Computed values

Calculations on TaGeW2Si2 [Amm2] (at 5 GPa) with HSE06 hybrid DFT yield a mean atomic volume of 14.6 Å³/atom.
With r2SCAN meta-GGA, we obtain for Zr4Si2CN [P-3m1] (cell parameters taken from Ti4Si2CN) a nearest-neighbor distance averaged over all atoms of 2.262 Å and a mean distance d_avg of the 3 nearest atoms from the Zr site of 2.149 Å.
With DFT-LDA, we obtain for Bi2AlSbTe6 [Pm] a ΔE_f of -0.21 eV per atom.
Calculations on Fe2MnPd [Fm-3m] (at 10 GPa) with HSE06 hybrid DFT yield a calculated band-gap energy of 0.00 eV.
With DFT (PBEsol), we obtain for CsRbAg6Te4 [C2/m] (-1.6% uniaxial strain along [001]) a total energy per atom referenced to zero strain of 0.416 meV atom⁻¹ and a uniaxial stress (tension positive) of -0.227 GPa.
With OFR2, we obtain for W4BC [P2/c] (-0.75% biaxial strain parallel to (100)) a density of states within about 0.4 eV of the Fermi energy of 0.441 states/eV per atom.
Calculations on C5H5I3GaN [P21/c] with PET-MAD-S 1.6+D3(BJ) (machine-learned potential) yield a mean atomic volume of 18.8 Å³/atom.
Calculations on CoGa2SSe3 [P1] with PBEsol+SOC (remark: not the ground state) yield a total magnetic moment per atom of 0.43 μ_B/atom.
With HSE06 hybrid DFT, we obtain for TiMo2S2Se4 [P3m1] (P = 0.5 GPa) a calculated band-gap energy of 0.00 eV.
Calculations on V2CrGaO6 [R3] with r2SCAN meta-GGA yield a largest local spin magnetic moment μ_spin of 2.715 μ_B and a median optical transition energy of 2.987 eV.
Calculations on HfMoN2 [P-6m2] (P = 4 GPa) with r2SCAN meta-GGA yield a mean atomic volume of 10.9 Å³/atom.
With PET-OMAD-S (machine-learned potential), we obtain for ordered Sn0.5Ge0.5Se [C2/m] a total-energy difference E − E(ordered C2/m) of -5.338 meV atom⁻¹.
With MACE-MPA-0 (machine-learned potential), we obtain for Sc4PdAg2Ga [R-3m] a mean atomic volume of 19.5 Å³/atom.
With MACE-MPA-0 (machine-learned potential), we obtain for ScCuTe2 [R-3m] a ΔE_f of -0.65 eV per atom.
Calculations on Zr2Pt3Pd3 [Pmmm] with r2SCAN meta-GGA yield a reflectance at 589 nm of 63.08 %, a refractive index at 589 nm of 6.068, an extinction coefficient at 589 nm of 3.973, a refractive index at 193 nm of 1.059 and an extinction coefficient at 193 nm of 2.147.
Calculations on double perovskite Ba2UZnO6 with MACE-MPA-0+D3(BJ) (machine-learned potential) yield a mean atomic volume of 15.1 Å³/atom.
With r2SCAN+rVV10, we obtain for NbAlCo [P63/mmc] (cell parameters taken from NbRuCo) a density of states within about 0.2 eV of the Fermi energy of 0.457 states/eV per atom and a largest local spin magnetic moment μ_spin of 0.000 μ_B.
Calculations on Mg2MnSe3 [Imm2] (P = 4 GPa) with DFT-LDA (remark: doubtful) yield a directionally averaged hole effective mass (harmonic mean) of 0.446 mₑ.
Calculations on Zr3As4 [I-43d] with DFT-LDA yield a mean atomic volume of 18.5 Å³/atom.
Calculations on RuCu3Al [I4mm] (on the lattice of CoCu3Al) with WC yield a density of states within about 0.2 eV of the Fermi energy of 0.686 states/eV per atom.
Experiment gives Co (Fm-3m) a volume of 11.13 Å³/atom (291 K, diffraction). With EAM (force field), we obtain for Co [P4132] a mean atomic volume of 11.5 Å³/atom.
Calculations on In2PbZrO6 [R3] with GW (G0W0 from r2SCAN) yield a calculated band-gap energy of 3.84 eV.
With r2SCAN-L, we obtain for SrRh2Se6 [P-31m] a calculated band-gap energy of 0.00 eV.
Calculations on Rh6Cu3AlIn2 [C2/m] with DFT (PBEsol) yield a density ρ of 10.59 g/cm³, a nearest-neighbor distance averaged over all atoms of 2.568 Å, a lattice parameter a of 8.657 Å, a lattice parameter b of 5.977 Å, a c-axis lattice parameter of 6.735 Å and a ∠(a, c) of the conventional cell of 106.7 deg.